HSE06@PBE predicts that MgPbO2 (P4mm, #99) has a calculated minimum direct band gap of 3.165 eV.

DFT-PBE predicts that a substitutional chlorine impurity at the sulfur site in marcasite FeS2 (Pnnm, #58) (1 of 16 replaced) has a total magnetic moment per cell of 0.990 Bohr magnetons and a maximum spin magnetic moment on a single atom of 0.305 Bohr magnetons.

DFT-PBEsol predicts that the (010) facet of In3PAsSb (Imm2, #44) (t_film = 6.5 Å) has an E_surf of 0.57 J/m^2.

WC gives the (110) facet of L10 NiCu (t_film = 3.5 Å) a workfunction of 4.89 eV.

MACE-MPA-0 (machine-learned potential) gives HfTiSiGeO8 (I-4m2) a C44 of 70.82 GPa, a highest zone-center phonon frequency of the computed cell of 984.3 cm^-1, an energy relative to the composition-weighted average of HfTiSi2O8 and HfTiGe2O8 in their I-4m2 forms of -3.947 meV per atom, an isotropic Poisson ratio (VRH) of 0.347, a v_L (polycrystal) of 7.217 km/s and a transverse sound velocity v_t of the polycrystalline aggregate of 3.492 km/s.

GFN1-xTB (tight binding) predicts that GeSi9 (R3m, #160) has a C13 of 45.34 GPa, a C33 of 158.3 GPa and a C44 of 40.42 GPa.

PBE+D3(BJ) gives neutral interstitial sulfur in Ga8Se5S3 (Cm, #8) (cell size N_atoms = 32) a maximum displacement of a host atom from its unrelaxed position of 0.810 Å.

MACE-MPA-0+D3(BJ) (machine-learned potential) predicts that Si2GeO6 (C222) has a volume of 14.6 Å3/atom.

DFT-PBEsol predicts that the (110) surface of Sn2S3Te (Imm2) (5.4 Å film) (remark: doubtful: it includes the strain energy of another functional's geometry) has an E_surf of 0.37 J/m^2.

MACE-MPA-0 (machine-learned potential) predicts that Pb2HfTiO6 (I4/m) has a formation energy of -2.58 eV per atom.

PBE+D3(BJ) gives the (11-20) facet of GaBAsSb (R3m, #160) (t_film = 7.7 Å) an ionization potential (IP) of 4.83 eV.

PET-MAD-S 1.6+D3(BJ) (machine-learned potential) gives a neutral bismuth-on-selenium antisite (site 2 of 3) in Bi2Se3 (Pnma, #62) (40-atom cell, Bi-rich growth conditions) a defect formation enthalpy ΔH_f of 1.07 eV.

MACE-MPA-0 (machine-learned potential) gives AgPd3 (Pm-3m, #221) a volume of 16.0 Å3/atom.

PBE+D3(BJ) predicts that a sheet of TaSnSe4 (P2/m, #10) (layer count 1) has a cleavage energy of 0.43 J/m^2.

rev-vdW-DF2 predicts that the (110) facet of rock salt LaSe (t_film = 6.4 Å) has a workfunction of 2.90 eV.

PET-OMat-S (machine-learned potential) gives a substitutional zinc impurity at the cadmium site (site 4 of 5) in MgCd5Te6 (P3m1, #156) (1 of 15 replaced) an energy of substitution of 0.02 eV.

DFT-r2SCAN predicts that the (010) facet of ferroelectric NaNO2 (t_film = 10.8 Å) has an E_surf of 0.44 J/m^2.

MACE-MPA-0 (machine-learned potential) gives Lu3ScS4 (Pm-3m, #221) a transverse sound velocity v_t of the polycrystalline aggregate of 2.563 km/s and a θ_D from the mean sound velocity of 317.8 K.

DFT-PBE gives the (11-20) surface of La2YLuO6 (P3m1) (5.7 Å film) (remark: doubtful: the cell's symmetry or starting geometry may have kept it from a lower structure) an average nearest-neighbour interatomic distance of 2.197 Å, a vertical distance between the film's topmost and bottommost nuclei of 4.614 Å and a separation of the closest pair of atoms of 2.017 Å.

Measurements on bulk Sb2Te3 (rhombohedral tetradymite-type, R-3m) find a band gap of 0.26 eV (4.2 K, tunnelling spectroscopy). DFT-HSE06 predicts that a sheet of Sb2Te3 (R-3m, #166) (thickness of 3 layers) has a calculated electronic band gap of 0.48 eV.

r2SCAN+rVV10 gives a sheet of Ga2TeSe (P3m1) (3 layers) (remark: doubtful) an ionization potential (IP) of 5.69 eV.

PBE+D3(BJ) predicts that a sheet of In3Se2S (Cm, #8) (layer count 1) (remark: doubtful) has a harmonic mean of the directional hole effective masses of 4.125 m_e.

DFT-PBEsol predicts that a (001) film of MoFe2B4 (~12 Å thick, outermost Fe replaced by Os) has a magnetization M of 0.08 μ_B/atom.

rev-vdW-DF2 predicts that a neutral Te vacancy (site 3 of 6) in Mo4SSeTe6 (Pm) (24-atom cell, from the pure elements) has a defect formation enthalpy ΔH_f of 2.62 eV.